Calculated properties

crystal; symmetry; theory; volume [Å^3/atom]; experimental value
Ga7Hf16N16Cl16; P-3; r2SCAN+rVV10; 18.4; -
ordered Sn0.2Ge0.8Te; Cm; r2SCAN+rVV10; 28.1; -
ε-NiIn; -; r²SCAN; 17.0; -
LaCuO3; R-3c; r2SCAN+U; 11.5; volume = 11.54 Å³/atom (diffraction)
B2 HfPt; -; r²SCAN; 18.2; volume = 16.85 Å³/atom (diffraction)
Ra2BiO4; I4/mmm; r²SCAN; 19.3; -
Ta4Rh2C; Fd-3m; r²SCAN; 15.0; -
Ca2PtInGaAs3; P-3m1; r2SCAN+rVV10; 23.6; -
Mn5Fe4Sb2Se5; I4/mmm; r²SCAN; 19.0; -
AlS; C2/m; r²SCAN; 23.2; -
ordered Cs1.5K0.5ReN3; C2/m; r²SCAN; 22.9; -
alpha-NaFeO2-type SrHfN2; R-3m; HSE06; 14.2; -